Relaxed structures from a DFT study of C on O's site in Pb2ZrTiO6 (R3m)

They can include metastable forms and reference structures, such as a clean host or a free molecule. Learned potentials proposed many of the starting structures, and made any amorphous part.

A periodic cell (CO35Pb12Ti6Zr6, charge +2, net moment 2 μB), relaxed in HSE06 with forces of up to 0.19 eV/Å left:
60
Lattice="5.7339 -6.621 -4.7477 -2.867 8.2762 -4.7477 5.7339 6.621 4.7477" pbc="T T T"
O 2.994 0.087 -7.514
O 4.368 2.35 -7.515
O 1.605 2.493 -7.528
Ti 2.763 1.683 -6.257
Ti 5.778 6.458 -6.012
O 1.485 5.777 -5.297
O 7.406 5.906 -5.304
O 5.894 -1.71 -5.239
O 4.362 0.849 -5.237
O 3.017 3.245 -5.22
O 4.465 5.732 -5.059
Pb 5.477 3.228 -4.893
Zr 5.664 0.025 -4.007
Zr 2.754 4.951 -3.976
Zr 8.561 5.005 -3.836
C 8.223 -0.657 -3.046
O 1.612 9.056 -2.883
O 5.9 1.663 -2.775
O 4.39 4.022 -2.786
O 7.157 4.084 -2.784
O 4.336 9.021 -2.758
Pb 5.366 -3.255 -2.674
O 4.462 -0.943 -2.744
O 1.482 4.013 -2.744
O 2.996 6.587 -2.71
Pb 8.306 1.913 -2.588
Pb 5.407 6.693 -2.589
Pb -0.256 6.81 -2.64
Pb 2.578 1.689 -2.547
Ti 2.791 8.261 -1.55
Ti 2.78 -1.645 -1.505
Ti -0.107 3.301 -1.55
Ti 5.621 3.355 -1.527
Pb 2.563 4.874 -0.682
O 2.969 9.953 -0.551
O 3.001 -0.05 -0.498
O 4.441 2.409 -0.451
O 1.522 2.506 -0.503
O 7.255 2.532 -0.514
O 5.801 4.928 -0.467
O 1.492 7.49 -0.542
O 4.366 7.544 -0.522
O 8.799 -0.116 -0.367
O 10.186 2.478 -0.413
O 7.227 7.457 -0.428
O 4.474 12.378 -0.429
Pb 5.413 0.119 -0.331
Pb 5.447 9.971 -0.259
Pb 11.335 0.095 -0.085
Pb 8.333 4.882 -0.099
Zr 8.525 1.597 0.805
Zr 5.702 6.684 0.761
Zr 2.817 1.741 0.899
O 3.793 5.93 1.724
O 8.736 3.371 1.925
O 7.245 5.725 1.933
O 4.415 10.68 1.924
O 5.837 8.269 2.022
O 3.075 3.296 2.149
Pb 5.582 3.121 2.236

A periodic cell (CO35Pb12Ti6Zr6, charge +4), relaxed in DD-RSH-CAM with forces of up to 0.13 eV/Å left:
60
Lattice="5.7339 -6.621 -4.7477 -2.867 8.2762 -4.7477 5.7339 6.621 4.7477" pbc="T T T"
Pb 2.845 1.67 -9.439
O 4.142 2.472 -7.57
Ti 2.848 1.632 -6.225
O 3.996 6.043 -5.538
O 5.63 -1.605 -5.27
O 2.701 3.335 -5.317
O 1.247 5.857 -5.28
O 4.135 0.851 -5.163
O 7.084 5.668 -5.184
Pb 5.846 3.473 -4.838
Zr 5.728 0.21 -4.182
Zr 2.754 4.948 -3.939
Zr 8.604 4.969 -3.839
O 1.773 -0.763 -2.918
O 4.323 4.261 -2.929
O 2.64 6.772 -2.89
O 7.188 9.125 -2.909
O 1.429 9.239 -2.869
O 5.648 1.764 -2.849
O 7.027 4.126 -2.837
O 1.258 4.218 -2.836
O 8.49 6.738 -2.826
O 4.135 9.124 -2.807
Pb 0.174 6.518 -2.652
Pb 5.292 -3.653 -2.628
Pb 8.992 1.72 -2.588
O 6.038 -1.044 -2.464
Pb 5.819 6.479 -2.502
Pb 2.803 11.223 -2.521
Pb 2.79 1.687 -2.377
C 7.02 -1.484 -1.808
Ti 9.051 -1.57 -1.648
Ti 5.759 3.199 -1.611
Ti -0.014 3.417 -1.457
Ti 2.947 8.237 -1.498
Ti 2.656 -1.742 -1.428
O 2.929 0.037 -0.597
O 8.769 0.003 -0.592
O 1.381 2.531 -0.582
O 4.237 2.634 -0.597
O 10.006 2.554 -0.562
O 5.687 5.016 -0.587
O 1.391 7.502 -0.557
O 7.076 7.55 -0.616
O 7.12 2.593 -0.518
O 4.236 7.465 -0.549
O 2.794 9.904 -0.535
O 4.197 12.477 -0.498
Pb 3.262 4.849 -0.325
Pb 8.503 4.657 -0.234
Pb 5.746 9.797 -0.086
Pb 5.335 0.072 -0.005
Zr 8.472 1.513 0.759
Zr 5.948 6.598 0.83
Zr 2.712 1.78 0.926
O 8.67 3.466 1.843
O 4.305 5.863 1.823
O 5.699 8.376 1.838
O 2.978 3.528 1.858
O 4.31 10.664 1.936

A periodic cell (CO35Pb12Ti6Zr6, charge +3, net moment 1 μB), relaxed in DD-RSH-CAM:
60
Lattice="5.7339 -6.621 -4.7477 -2.867 8.2762 -4.7477 5.7339 6.621 4.7477" pbc="T T T"
O 4.339 2.385 -7.627
O 1.603 2.52 -7.591
O 3.006 0.113 -7.52
Ti 2.773 1.722 -6.322
Ti 5.77 6.402 -5.884
O 4.329 0.939 -5.31
O 2.985 3.282 -5.267
O 1.41 5.743 -5.308
O 5.886 -1.739 -5.18
O 7.322 5.749 -5.209
O 4.418 5.687 -4.978
Pb 5.457 3.297 -4.817
Zr 5.5 0.027 -4.097
Zr 2.706 4.95 -4.021
Zr 8.585 5.052 -3.756
O 4.324 -0.967 -2.797
O 5.921 1.509 -2.772
O 4.387 3.931 -2.779
O 7.167 3.989 -2.774
Pb -0.206 6.985 -2.761
O 1.519 8.999 -2.829
O 4.278 8.995 -2.764
Pb 5.319 -3.298 -2.703
O 1.501 4.014 -2.684
O 2.96 6.535 -2.666
Pb 8.209 1.907 -2.648
Pb 5.341 6.709 -2.555
Pb 2.68 1.85 -2.458
Pb 2.939 11.539 -2.341
Ti -0.109 3.305 -1.555
Ti 2.804 -1.614 -1.529
Ti 5.645 3.405 -1.475
Ti 2.767 8.304 -1.529
Pb 2.51 5.133 -0.759
O 2.949 -0.119 -0.48
O 1.478 2.396 -0.501
O 4.409 2.36 -0.475
O 7.222 2.518 -0.52
O 5.772 4.923 -0.498
O 1.508 7.385 -0.503
O 4.362 7.49 -0.515
O 7.25 7.505 -0.521
O 2.972 9.885 -0.518
O 4.382 12.305 -0.531
O 8.637 -0.14 -0.429
Pb 5.399 0.195 -0.352
O 10.166 2.461 -0.443
Pb 5.41 9.959 -0.216
Pb 0.055 0.284 -0.132
Pb 8.376 4.753 -0.059
Zr 5.883 6.774 0.715
Zr 8.51 1.521 0.777
Zr 2.864 1.897 0.951
C 2.997 5.861 1.762
O 8.677 3.332 1.861
O 7.231 5.668 1.901
O 4.189 5.831 1.872
O 4.424 10.659 1.93
O 5.852 8.318 1.979
O 2.897 3.426 2.155

A periodic cell (CO35Pb12Ti6Zr6, charge +2), relaxed in DD-RSH-CAM with forces of up to 0.19 eV/Å left:
60
Lattice="5.7339 -6.621 -4.7477 -2.867 8.2762 -4.7477 5.7339 6.621 4.7477" pbc="T T T"
O 4.37 2.376 -7.582
O 1.608 2.517 -7.554
O 2.989 0.107 -7.533
Ti 2.743 1.702 -6.287
Ti 5.806 6.491 -5.93
O 4.29 0.867 -5.305
O 1.452 5.716 -5.319
O 7.386 5.724 -5.256
O 5.909 -1.749 -5.155
O 3.015 3.233 -5.214
O 4.447 5.658 -5.039
Pb 5.674 -6.351 -4.864
Pb 5.41 3.361 -4.934
Zr 5.539 0.053 -4.095
Zr 2.728 4.981 -3.984
Zr 8.574 5.033 -3.779
O 5.951 1.542 -2.776
O 1.448 3.965 -2.788
O 4.415 3.958 -2.797
O 2.969 6.617 -2.758
Pb -0.246 6.945 -2.772
O 1.596 9.096 -2.837
Pb 5.345 -3.197 -2.695
O 4.43 -0.937 -2.738
O 7.199 4.004 -2.731
O 4.356 8.989 -2.69
Pb 2.596 1.867 -2.556
Pb 8.248 1.905 -2.645
Pb 5.36 6.766 -2.611
Pb 2.735 11.485 -2.398
Ti 2.767 8.333 -1.573
Ti 2.762 -1.633 -1.524
Ti -0.085 3.334 -1.53
Ti 5.634 3.374 -1.518
Pb 2.604 5.251 -0.634
O 1.477 7.394 -0.587
O 4.425 2.341 -0.51
O 1.469 2.395 -0.542
O 7.249 2.494 -0.515
O 4.294 7.375 -0.501
O 7.206 7.476 -0.489
O 2.984 9.869 -0.491
O 4.453 12.312 -0.465
O 2.995 -0.139 -0.431
Pb 5.376 0.154 -0.441
O 10.186 2.447 -0.424
O 5.816 4.865 -0.437
O 8.717 -0.141 -0.307
Pb 5.46 10.024 -0.194
Pb 8.282 4.809 -0.106
Zr 5.767 6.726 0.746
Zr 8.515 1.6 0.823
Zr 2.839 1.84 0.875
C 2.829 5.79 1.766
O 8.721 3.379 1.883
O 7.249 5.695 1.944
O 4.087 5.784 1.95
O 5.808 8.283 1.981
O 4.424 10.674 1.958
O 2.999 3.355 2.109

A periodic cell (CO35Pb12Ti6Zr6, charge +1, net moment 1 μB), relaxed in DD-RSH-CAM with forces of up to 0.12 eV/Å left:
60
Lattice="5.7339 -6.621 -4.7477 -2.867 8.2762 -4.7477 5.7339 6.621 4.7477" pbc="T T T"
O 2.99 0.089 -7.535
O 4.404 2.345 -7.518
O 1.629 2.487 -7.505
Ti 2.743 1.672 -6.234
O 4.356 0.811 -5.264
O 1.492 5.728 -5.32
O 7.458 5.877 -5.306
O 5.901 -1.724 -5.24
O 3.026 3.208 -5.182
O 4.454 5.694 -5.088
Pb 5.42 3.317 -4.93
Zr 5.683 0.045 -4.022
Zr 2.765 4.973 -3.958
Zr 8.547 4.989 -3.829
C 8.176 -0.724 -2.975
O 1.654 9.076 -2.918
O 3.016 -3.226 -2.847
O 4.501 -0.952 -2.768
O 5.914 1.664 -2.813
O 1.472 3.989 -2.788
O 4.425 4.03 -2.794
O 7.173 4.07 -2.757
O 3.006 6.622 -2.758
Pb 5.381 -3.184 -2.652
O 4.383 9 -2.736
Pb 2.531 1.747 -2.557
Pb 8.269 1.848 -2.613
Pb -0.282 6.849 -2.645
Pb 5.39 6.764 -2.637
Pb 2.655 11.45 -2.464
Ti 2.791 8.295 -1.59
Ti 2.782 -1.647 -1.5
Ti -0.101 3.303 -1.534
Ti 5.633 3.375 -1.535
Ti 8.634 -1.759 -1.301
Pb 2.539 5.042 -0.575
O 1.475 7.468 -0.649
O 3.028 -0.082 -0.487
O 4.447 2.385 -0.502
O 1.521 2.488 -0.52
O 7.249 2.468 -0.525
O 4.332 7.477 -0.513
O 2.966 9.927 -0.547
Pb 5.414 0.166 -0.359
O 10.188 2.47 -0.429
O 5.818 4.886 -0.424
O 7.213 7.439 -0.437
O 4.5 12.359 -0.435
O 8.82 -0.145 -0.265
Pb 5.461 10.001 -0.186
Pb 8.294 4.934 -0.078
Pb 11.287 0.055 -0.048
Zr 8.531 1.637 0.814
Zr 5.631 6.663 0.783
Zr 2.816 1.75 0.872
O 3.821 5.881 1.814
O 7.266 5.724 1.946
O 4.437 10.675 1.921
O 5.833 8.274 1.989
O 3.094 3.249 2.149

A periodic cell (CO35Pb12Ti6Zr6, charge +2, net moment 2 μB), relaxed in DD-RSH-CAM with forces of up to 0.10 eV/Å left:
60
Lattice="5.7339 -6.621 -4.7477 -2.867 8.2762 -4.7477 5.7339 6.621 4.7477" pbc="T T T"
O 2.992 0.096 -7.533
O 4.366 2.348 -7.538
O 1.621 2.498 -7.532
Ti 2.753 1.703 -6.258
Ti 5.787 6.45 -5.987
O 4.342 0.852 -5.268
O 1.471 5.758 -5.305
O 7.384 5.843 -5.273
O 5.897 -1.724 -5.217
O 3.009 3.235 -5.198
O 4.454 5.726 -5.069
Pb 5.453 3.27 -4.857
Zr 5.621 0.043 -4.049
Zr 2.743 4.961 -3.982
Zr 8.564 5 -3.813
C 8.361 -0.662 -3.019
O 1.622 9.057 -2.88
O 4.465 -0.943 -2.766
O 5.909 1.663 -2.814
O 4.422 4.036 -2.783
O 7.171 4.07 -2.764
Pb 5.347 -3.203 -2.687
O 1.495 4.032 -2.723
O 2.998 6.607 -2.725
Pb -0.295 6.847 -2.683
O 4.347 9.023 -2.734
Pb 8.268 1.893 -2.609
Pb 5.383 6.703 -2.603
Pb 2.559 1.717 -2.522
Pb 2.692 11.391 -2.47
Ti -0.112 3.294 -1.551
Ti 2.787 8.247 -1.556
Ti 2.768 -1.644 -1.508
Ti 5.627 3.367 -1.514
Pb 2.522 4.925 -0.674
O 1.503 7.449 -0.556
O 3.007 -0.069 -0.49
O 4.442 2.397 -0.471
O 1.529 2.496 -0.508
O 7.252 2.501 -0.525
O 5.82 4.908 -0.454
O 4.356 7.51 -0.52
O 7.224 7.462 -0.459
O 2.973 9.928 -0.542
O 4.461 12.368 -0.455
O 10.185 2.465 -0.437
O 8.801 -0.143 -0.318
Pb 5.385 0.132 -0.341
Pb 5.41 9.963 -0.252
Pb 11.314 0.102 -0.065
Pb 8.304 4.862 -0.096
Zr 5.732 6.701 0.749
Zr 8.516 1.592 0.807
Zr 2.814 1.767 0.91
O 3.912 5.912 1.781
O 8.737 3.384 1.895
O 7.275 5.741 1.927
O 4.439 10.685 1.926
O 5.864 8.303 1.99
O 3.073 3.296 2.161

A periodic cell (CO35Pb12Ti6Zr6, charge +2), relaxed in DD-RSH-CAM with forces of up to 0.14 eV/Å left:
60
Lattice="5.7339 -6.621 -4.7477 -2.867 8.2762 -4.7477 5.7339 6.621 4.7477" pbc="T T T"
O 4.362 2.377 -7.6
O 1.607 2.512 -7.559
O 2.991 0.091 -7.497
Ti 2.739 1.699 -6.293
Ti 5.806 6.503 -5.91
O 4.299 0.901 -5.292
O 1.453 5.72 -5.312
O 5.901 -1.741 -5.174
O 3.005 3.252 -5.245
O 7.387 5.732 -5.24
Pb 5.397 3.369 -4.979
O 4.437 5.658 -5.046
Zr 5.542 0.057 -4.108
Zr 2.735 4.985 -3.981
Zr 8.573 5.034 -3.777
O 4.407 3.941 -2.803
O 1.441 3.958 -2.8
O 2.969 6.615 -2.751
Pb -0.253 6.951 -2.784
O 1.573 9.086 -2.81
Pb 5.348 -3.222 -2.672
O 4.446 -0.928 -2.726
O 5.96 1.513 -2.739
O 7.192 3.991 -2.74
O 4.35 9.002 -2.673
Pb 2.612 1.87 -2.561
Pb 8.255 1.909 -2.649
Pb 5.351 6.766 -2.578
Pb 2.721 11.482 -2.388
Ti 2.762 8.336 -1.577
Ti 2.758 -1.639 -1.532
Ti -0.085 3.344 -1.532
Ti 5.637 3.377 -1.53
Pb 2.611 5.241 -0.635
O 1.484 7.393 -0.568
Pb 5.375 0.138 -0.535
O 4.43 2.341 -0.51
O 1.48 2.401 -0.541
O 7.271 2.525 -0.504
O 5.809 4.872 -0.466
O 4.3 7.361 -0.494
O 7.203 7.488 -0.482
O 2.977 9.874 -0.49
O 4.459 12.314 -0.452
O 2.99 -0.132 -0.448
O 10.194 2.443 -0.422
O 8.682 -0.123 -0.316
Pb 5.45 10.032 -0.199
Pb -0.046 0.311 -0.145
Pb 8.282 4.8 -0.116
Zr 8.507 1.595 0.831
Zr 5.772 6.73 0.758
Zr 2.855 1.838 0.872
C 2.838 5.758 1.772
O 8.735 3.386 1.893
O 7.244 5.676 1.936
O 4.091 5.782 1.971
O 5.812 8.264 2.004
O 4.419 10.657 1.957
O 3.016 3.341 2.124
